Calculated properties

Sc6SnGeS4 (C2/m), -1% uniaxial strain along [010] | SevenNet-0 (machine-learned potential) | volume per atom: 19.6 Å³ per atom
Mg₇S₅Se₂ (R3̄m, rhombohedral) | DFT-r2SCAN | volume per atom: 18.3 Å³ per atom
IrMoO₅ (Pmma, orthorhombic) | PET-MAD-S 1.6 (machine-learned potential) | volume per atom: 11.5 Å³ per atom
CoPt₄Ge₃ (I4/mmm, tetragonal) | DFT-PBEsol | volume per atom: 14.8 Å³ per atom
CaCoF₅ (C2/m, monoclinic), (001) in-plane biaxial strain of -3% | MACE-MPA-0 (machine-learned potential) | volume per atom: 14.8 Å³ per atom
La2Pd3CuGa4 (P-4m2) | PET-OMAD-S (machine-learned potential) (remark: doubtful: it relaxed to a cell whose proportions differ from the given one's by over 8%) | volume per atom: 18.9 Å³ per atom
Na2InGaTe4 (Fmm2) | DFT-HSE06 | volume per atom: 36.3 Å³ per atom
CsAgO₂ (Cmcm, orthorhombic) | DFT-PBEsol | volume per atom: 23.6 Å³ per atom
Ga₅Al₃P₈ (Amm2, orthorhombic) | MACE-MPA-0 (machine-learned potential) | volume per atom: 20.8 Å³ per atom
AgIn (P6/mmm, hexagonal) | MS1 | volume per atom: 22.4 Å³ per atom
In₂Al₆As₇Sb (P3m1, trigonal) | PET-OMat-S (machine-learned potential) | volume per atom: 25.6 Å³ per atom
BaMgZn5P2 (P4/mmm) | DFT-PBEsol | volume per atom: 18.3 Å³ per atom
C₁₀O₁₀Tc₂ (C2/c, monoclinic) | r2SCAN+rVV10 | volume per atom: 15.4 Å³ per atom
Co₂Sn₃ (P6₃/mmc, hexagonal) | DFT-PBEsol | volume per atom: 18.0 Å³ per atom
AlB2-type TaB2 (P6/mmm) | DFT-PBEsol | volume per atom: 9.1 Å³ per atom; vs experimental value: volume 8.98 Å³/atom (diffraction)
Ti12CO3N2 (Cmm2), at 7.5 GPa | DFT-r2SCAN | volume per atom: 11.9 Å³ per atom
Ni₂Al₃ (I4/mmm, tetragonal) | rev-vdW-DF2 | volume per atom: 12.7 Å³ per atom
C₂₄H₁₈N₆ (P1̄, triclinic), (010) in-plane biaxial strain of +1.2% | HSE06+D3 | volume per atom: 10.1 Å³ per atom; vs experimental value: unstrained C24H18N6 (P-1): volume 10.20 Å³/atom (298 K, diffraction)
Ba₃Sr₂CaPd₃Ag₃ (C2, monoclinic), (100) in-plane biaxial strain of +1% | DFT-r2SCAN | volume per atom: 30.9 Å³ per atom
Hg3ZnSe2Te2 (Pmm2) | DFT-r2SCAN | volume per atom: 30.6 Å³ per atom
ScCuGa₂ (Cmcm, orthorhombic) | BEEF-vdW | volume per atom: 16.6 Å³ per atom
InGaAl₈As₄P₆ (Pm, monoclinic) | PET-MAD-S 1.6 (machine-learned potential) | volume per atom: 21.9 Å³ per atom
SiTa (I4̄m2, tetragonal) | PET-OMat-S (machine-learned potential) | volume per atom: 16.8 Å³ per atom
BaZnS₂O₈ (P3̄, trigonal) | MACE-MPA-0 (machine-learned potential) | volume per atom: 14.2 Å³ per atom
MgZnSiAl₂ (I4mm, tetragonal), [110] axis strained uniaxially by +1% | SevenNet-0 (machine-learned potential) | volume per atom: 18.0 Å³ per atom
GaNbO4 (C2/m) | DFT-r2SCAN | volume per atom: 12.5 Å³ per atom; vs experimental value: GaNbO4 (C2): volume 12.59 Å³/atom (diffraction)
Sc₆AsP₂Sb₃ (C2/m, monoclinic), (010) in-plane biaxial strain of -0.5% | DFT-r2SCAN | volume per atom: 22.1 Å³ per atom
Zn3SiSe2F6 (P-3m1) | HSE06+D3 | volume per atom: 17.0 Å³ per atom
LiCrS₂ (C2/m, monoclinic) | DFT-PBEsol | volume per atom: 14.9 Å³ per atom; vs experimental value: LiCrS2 (P-3m1): volume 15.57 Å³/atom (diffraction)
SrRuFeO6 (P312) | DFT-r2SCAN | volume per atom: 13.1 Å³ per atom
zinc metastannate (ZnSnO₃) (R32, rhombohedral) | SevenNet-l3i5 (machine-learned potential) | volume per atom: 11.9 Å³ per atom
LaFeGe₃ (I4mm, tetragonal) | PET-OMAD-S (machine-learned potential) | volume per atom: 18.2 Å³ per atom; vs experimental value: volume 19.01 Å³/atom (295 K, diffraction)